LiBiS2 [R-3m] was studied in DFT (r2SCAN), where its rigidity modulus equals 27 GPa and its tensile modulus equals 67 GPa. Sr4Cu2O7 [P21/c] was studied in strained cells' stresses (r2SCAN+U), where its longitudinal modulus used as AMSET input equals 184 GPa. Within DFT (r2SCAN), Ag2AuCrS4 [Pbam] is found to have a ΔH_f of -0.4 eV per atom. Within r2SCAN+rVV10, the (11-20) surface plane of MgSSe [R3m] is found to have an E_surf of 0.6 J m-2. Within DFT (r2SCAN), LiN4Zn5 [P-42m] is found to have a calculated band gap of 0.0 eV. Within phonons alone in r2SCAN, at 300 K, OsRu3Si4 [R-3m] is found to have a mean free path of conduction electrons at 300 K with the r2SCAN meta-GGA of 40.8 nm. Within Meep, on r2SCAN, Ta2W3Si10 [I4/mmm] (gap: HSE06, wavelength: 365, period: 100, width: 30, height: 150) is found to have a wire-grid polarizer extinction ratio at 365 nm of 65.7 dB and a wire-grid transmittance T at λ = 365 nm of 57 %. Within DFT (r2SCAN), CdLa6Y [Fm-3m] is found to have a rigidity modulus of 18 GPa and a tensile modulus of 46 GPa. Within r2SCAN+U, with Er³⁺ and U = 5 eV, Er7In9O24 [R-3] (U: 5, valence: 3) is found to have a position of the highest occupied 4f level (r2SCAN+U) of -2.3 eV and a r2SCAN+U energy of the lowest unoccupied 4f state of 5.8 eV. Within DFT (r2SCAN), the (10-11) surface of YTiTaO6 [P3] is found to have an E_surf of 0.9 J m-2. C2LaRh [P41] was studied in r2SCAN+rVV10, where its atomic volume equals 15 Å³/atom. The (101) surface plane of BiF2O [P-1] was studied in r2SCAN+rVV10, where its ionization potential equals 7.8 eV. Sc12Ti5N18 [P-1] (double counting: following, bands: r2scan, kelvin: 600, wavelength: 5000) was studied in r2SCAN+DMFT at 600 K with no U on the anions, paramagnetic, from the conductivity under 0.5 eV, where its plasma energy ħω_p from σ_1(ω) below 0.5 eV in dynamical mean-field theory equals 3.11 eV. brannerite-type O6V2Zn was studied in r2SCAN+U, where its magnetic moment per atom equals 0.0 μB per atom. Within hybrid DFT (HSE06), BBeBiO6Si [Pca21] is found to have a calculated E_g (direct) of 5.06 eV. Within r2SCAN+D4, ZrTe2Se [P21/m] is found to have a visible light transmittance of a film 10 nm thick of 36 %, a hyperbolic bandwidth of 0.00 eV, a CIE 1976 a,b chroma of 3, a lightness L* of 72, an a* (CIE 1976 L*a*b*) of 0.00 and a color coordinate b* of 3. Within DFT (r2SCAN), CrFKO4Zn [P-1] is found to have a magnetic moment per atom of 0.0 μB per atom. ScCuSn [F-43m] was studied in DFT (r2SCAN), where its atomic volume equals 20 Å³/atom. sillimanite (Al2O5Si) [Pnma] was studied in hybrid DFT (HSE06), where its calculated band gap equals 7.1 eV. Measurements on Al2O5Si (Pnma) find a band gap of 9.1 eV (single crystal, XPS valence edge plus core-level electron energy loss onset). Within PBEsol, quasi-harmonic to first order, Al3Ca2O6 [I-43m] is found to have an average linear thermal expansion coefficient at 300 K (PBEsol) of 4.2 ppm/°C, an average linear thermal expansion coefficient from 300 to 1000 K calculated with PBEsol of 5.9 ppm/°C, an average Grüneisen parameter at 300 K (PBEsol) of 0.33 and a PBEsol thermal pressure coefficient at 300 K of 0.59 MPa/K. NW3 [R-3c] was studied in DFT (r2SCAN), where its atomic volume equals 13 Å³/atom. GeO4Si [Cmmm] was studied in r2SCAN+rVV10, where its atomic volume equals 8 Å³/atom. The (0001) surface plane of Li2S2ScSe2Y [R-3m] was studied in DFT (r2SCAN), where its E_surf equals 0.4 J m-2. Within ensemble Monte Carlo (on r2SCAN's valleys corrected by HSE06), 6H-GaP [P63mc] (bands: hse06, direction: fastest, kelvin: 300, field: 100, length: 50) is found to have an electron drift mobility in the field direction from Monte Carlo simulation of 380 cm²/Vs.